Calculated properties

BiSbS3, sheet; DFT-PBE (remark: without LO-TO splitting); highest zone-center phonon: 267 cm⁻¹
Sc3In2N5 in R-3m, -0.75% biaxial strain in the (0001) plane; MACE-MPA-0+D3(BJ) (machine-learned potential) (remark: without LO-TO splitting); highest zone-center phonon: 578 cm⁻¹
CsAs4F13 in I-4; DFT-PBEsol (remark: without LO-TO splitting); highest zone-center phonon: 657 cm⁻¹
LaRuSi in P4/nmm, -3% biaxial strain in the (001) plane; SevenNet-0 (machine-learned potential) (remark: without LO-TO splitting); highest zone-center phonon: 321 cm⁻¹
ordered W0.5Mo0.5SSe in P-6m2, -1.2% biaxial strain in the (0001) plane; GFN1-xTB (tight binding) (remark: doubtful: it relaxed to a cell whose proportions differ from the given one's by over 8%; without LO-TO splitting); highest zone-center phonon: 444 cm⁻¹
rhombohedral antimony in R-3m, +2.25% biaxial strain in the (0001) plane; DFT-r2SCAN (remark: without LO-TO splitting); highest zone-center phonon: 146 cm⁻¹; vs experimental value: unstrained Sb (rhombohedral beta-phase (grey arsenic type), R-3m): highest zone-centre phonon 149.2 cm⁻¹ (Raman spectroscopy)
Co3GaN in Pm-3m; PET-OMat-S (machine-learned potential) (remark: without LO-TO splitting); highest zone-center phonon: 580 cm⁻¹
NaCl-type gallium arsenide; DFT-PBEsol (remark: without LO-TO splitting); highest zone-center phonon: 132 cm⁻¹; vs experimental value: GaAs (F-43m): highest zone-centre phonon 269 cm⁻¹ (far-infrared ellipsometry)
antiperovskite Ti3AlN, at 1.5 GPa; DFT (LDA) (remark: without LO-TO splitting); highest zone-center phonon: 681 cm⁻¹
inverse Heusler Mn2CoAl in F-43m, +2.4% biaxial strain in the (001) plane; MACE-MPA-0 (machine-learned potential) (remark: without LO-TO splitting); highest zone-center phonon: 268 cm⁻¹
InScAlAs3 in Imm2; PET-OMAD-S (machine-learned potential) (remark: without LO-TO splitting); highest zone-center phonon: 342 cm⁻¹
HfAlC2 in R-3m; PW91 (remark: without LO-TO splitting); highest zone-center phonon: 654 cm⁻¹
InNiBr3 in Pnma; PET-OMat-S (machine-learned potential) (remark: without LO-TO splitting); highest zone-center phonon: 189 cm⁻¹
RuFeTe2Se2 in P2/m; revPBE (remark: doubtful; without LO-TO splitting); highest zone-center phonon: 283 cm⁻¹
CdSnN2 (cadmium tin nitride) in R3m; DFT (LDA) (remark: without LO-TO splitting); highest zone-center phonon: 657 cm⁻¹
zinc blende manganese selenide in F-43m; MACE-MPA-0 (machine-learned potential) (remark: not the ground state; without LO-TO splitting); highest zone-center phonon: 178 cm⁻¹
zinc blende ZnS, -0.5% biaxial strain in the (001) plane; DFT-PBE (remark: without LO-TO splitting); highest zone-center phonon: 278 cm⁻¹; vs experimental value: unstrained ZnS (F-43m): highest zone-centre phonon 276.9 cm⁻¹ (inelastic neutron scattering at room temperature)
TaNbSe5 in Cm; MACE-MPA-0 (machine-learned potential) (remark: doubtful: it relaxed to a cell whose proportions differ from the given one's by over 8%; without LO-TO splitting); highest zone-center phonon: 324 cm⁻¹
Zn6SeS2Te3 in P31m, +1.6% biaxial strain in the (0001) plane; PET-OMat-S (machine-learned potential) (remark: without LO-TO splitting); highest zone-center phonon: 275 cm⁻¹
MoSnSi in P3212, -1% biaxial strain in the (0001) plane; DFT-PBEsol (remark: without LO-TO splitting); highest zone-center phonon: 337 cm⁻¹
ordered SnSe1.25S0.75 in Cm; PET-MAD-S 1.6 (machine-learned potential) (remark: without LO-TO splitting); highest zone-center phonon: 304 cm⁻¹
KLaHf2O6 in P4/mmm; DFT-PBE (remark: without LO-TO splitting); highest zone-center phonon: 750 cm⁻¹
Al2PSb in P3m1, at 3 GPa; DFT-PBE (remark: without LO-TO splitting); highest zone-center phonon: 425 cm⁻¹
LiZnF3 in Pnma; SevenNet-0 (machine-learned potential) (remark: without LO-TO splitting); highest zone-center phonon: 474 cm⁻¹
ordered Zr0.5Ti0.5O2 in P2/c; DFT-PBE (remark: without LO-TO splitting); highest zone-center phonon: 780 cm⁻¹; vs experimental value: Zr0.5Ti0.5O2 (zirconium titanate, Zr/Ti disordered, Pbcn): highest zone-centre phonon 790 cm⁻¹ (powder, Raman spectroscopy)
ordered In2S1.5Se1.5 in R32; DFT-r2SCAN (remark: without LO-TO splitting); highest zone-center phonon: 289 cm⁻¹
ordered AgGaSe0.5Te1.5 in Fmm2; MACE-MPA-0 (machine-learned potential) (remark: without LO-TO splitting); highest zone-center phonon: 233 cm⁻¹
KNbH3 in Pm-3m, -2% biaxial strain in the (111) plane; DFT-PBE (remark: without LO-TO splitting); highest zone-center phonon: 1383 cm⁻¹
ordered W0.75Mo0.25O3 in P4; SevenNet-0 (machine-learned potential) (remark: without LO-TO splitting); highest zone-center phonon: 1049 cm⁻¹
cubic double perovskite BYNO; PET-OMat-S (machine-learned potential) (remark: without LO-TO splitting); highest zone-center phonon: 774 cm⁻¹; vs experimental value: highest zone-centre phonon 806 cm⁻¹ (powder, Raman)
ordered Cd0.5Zn0.5Cl2, nanosheet, +1.2% biaxial strain in its plane; MACE-MPA-0 (machine-learned potential) (remark: without LO-TO splitting); highest zone-center phonon: 228 cm⁻¹
rock salt rubidium chloride in Fm-3m; DFT-PBE (remark: without LO-TO splitting); highest zone-center phonon: 102 cm⁻¹; vs experimental value: RbCl (Fm-3m): highest zone-centre phonon 118 cm⁻¹ (film, far-infrared transmission)